Computed values

AlC3Ta4 (P63/mmc)
functional: HSE06 hybrid DFT
unit-cell parameter a: 3.081 Å
unit cell dimension c: 24.566 Å
measured: a = 3.112, c = 24.111 Å (293 K, diffraction)

BiSbSe2Te (R3m)
functional: r2SCAN+rVV10
unit-cell parameter a: 4.174 Å
unit cell dimension c: 29.811 Å
measured: a = 4.16, c = 29.41 Å (powder XRD of crushed crystals)